First-principles data

Crystal  Symmetry  Case  Functional  Remark  Result  measured
ScSnInC2  P-4m2  -  PBE  -  computed band gap 0.00 eV  -
Al4TeSe2S  P3m1  -1.6% uniaxial strain along [1-100]  PBE+D3(BJ)  -  lattice constant a 3.729 Å; lattice constant c 16.40 Å; density 3.543 g/cm³; mean distance to the nearest neighbour 2.460 Å; shortest distance from Te to its first shell of neighbours 2.597 Å; longest distance from Te to its first shell of neighbours 2.602 Å  -
epsilon-CoSi  -  +3% (001) biaxial strain  PBEsol  -  computed band gap 0.00 eV  -
CdZnSn2O6  R3  +1% biaxial strain in the (0001) plane, other dimensions held  SevenNet-0 (machine-learned potential)  -  energy relative to the unstrained cell 2.857 meV/atom; mean in-plane stress, positive in tension 3.501 GPa  -
IrRuCo2  P4/mmm  -  PET-OMat-S (machine-learned potential)  -  volume 12.4 Å³/atom  -
rutile MoO2  P4_2/mnm  -  SCAN  -  net moment 0.67 μB/atom  -
CoFe  Pm-3m  at 6 gigapascals  revPBE  -  density of states within about 0.2 eV of the Fermi level 0.681 states/eV per atom; spin polarisation near the Fermi level -59.29 %; largest spin moment on one atom 2.841 μB  CoFe (CuZn type, Pm-3m) at ambient pressure: ordered moment = 3 μB (for Fe, ordered state)
InSc2N3  Cmcm  -  PBEsol  -  hole mass (harmonic mean over directions) 0.432 m_e  -
CuAg7O4  R-3m  +1% (10-10) biaxial strain  BLYP+D3(BJ)  -  energy relative to the unstrained cell -0.061 meV/atom; mean in-plane stress, positive in tension -0.082 GPa  -
HfNiSi2  Pmma  -  PBE  -  energy of formation -0.48 eV/atom  -
CoZnSiO4  Imma  -  PBEsol  -  computed band gap 0.56 eV  -
LaRu2P2  I4/mmm  +2.4% (110) biaxial strain  r²SCAN  -  volume 18.4 Å³/atom  -
CuAlTe2  P3m1  +1% biaxial strain in the (0001) plane  PET-MAD-S 1.6+D3(BJ) (machine-learned potential)  without LO-TO splitting  top optical phonon 376 cm-1  -
Ge4S3Se5  C2  +2% (001) biaxial strain  r²SCAN  doubtful  mean electron mass 1.01 m_e  -
TiPtSi2  Pmma  -  revPBE  doubtful: it includes the strain energy of another functional's geometry  energy of formation -0.56 eV/atom  -
ScCdInO4  R3m  at 7.5 gigapascals  PET-OMat-S (machine-learned potential)  without LO-TO splitting  top optical phonon 604 cm-1  -
MoSeTe  -  nanosheet, uniaxial Δa/a_0 = -1.5%, with a the shortest lattice vector  LAK  doubtful  ionization energy 4.73 eV  -
CuAlW2O8  P2  -  LDA  -  volume 10.1 Å³/atom  -
marcasite-type FeP2  Pnnm  -  MACE-MPA-0 (machine-learned potential)  -  volume 12.6 Å³/atom  -
WMo2TiSe8  P-6m2  -  PBE+D3(BJ)  -  density of states within about 0.4 eV of the Fermi level 0.186 states/eV per atom  -
tetragonal Ruddlesden-Popper Sr3Hf2O7  -  at 10 gigapascals  MS2  -  computed band gap 3.93 eV  -
CSi2N4  P2_1/m  +2% axial strain in the [010] direction  GFN1-xTB (tight binding)  -  energy relative to the unstrained cell 4.178 meV/atom; uniaxial stress, positive in tension 7.039 GPa  -
Fe2STe  -  nanosheet  WC  doubtful  work function 4.32 eV  -
SnSiO4  I41md  +2.4% biaxial strain in the (001) plane  PBEsol  -  mean electron mass 0.27 m_e  -
NbW2ReS8  Pmm2  -  GW (G₀W₀@PBE)  -  computed band gap 1.08 eV  -
trigonal YOF  -  initial space group C2/m  PBEsol  -  volume 12.8 Å³/atom  volume = 13.10 Å³/atom (diffraction)
HfO2  P4_2/nmc  +2% (110) biaxial strain  r²SCAN  -  computed smallest direct gap 5.248 eV  unstrained HfO2 (monoclinic, P21/c): smallest direct gap = 5.61 eV (powder, 300 K, diffuse reflectance)
C54 TiSi2  Fddd  +1.2% axial strain in the [010] direction  PBE  -  lattice constant a 4.798 Å; lattice constant b 8.361 Å; lattice constant c 8.560 Å; density 4.024 g/cm³; mean distance to the nearest neighbour 2.542 Å; shortest distance from Si to its first shell of neighbours 2.534 Å  TiSi2 (Fddd): a = 4.8, b = 8.268, c = 8.552 Å (diffraction, on the paper's own axes); unstrained TiSi2 (Fddd): density = 4.043 g/cm³
WMo3N4  Fmm2  -  PET-MAD-S 1.6 (machine-learned potential)  -  bulk modulus 291 GPa  -
GaAlB2N4  Amm2  +2% axial strain in the [100] direction  vdW-DF-cx  -  hole mass (harmonic mean over directions) 0.677 m_e; energy relative to the unstrained cell 4.780 meV/atom; uniaxial stress, positive in tension 8.968 GPa  -
Janus SnSSe  -  -  PBEsol  doubtful: it includes the strain energy of another functional's geometry  energy of formation -0.38 eV/atom  -
GeSi4C5  R3m  -  PBEsol  -  density 3.820 g/cm³; mean distance to the nearest neighbour 1.895 Å; lattice constant a 3.108 Å; lattice constant c 38.19 Å; mean distance from the Ge site to its 4 nearest neighbours 1.942 Å  -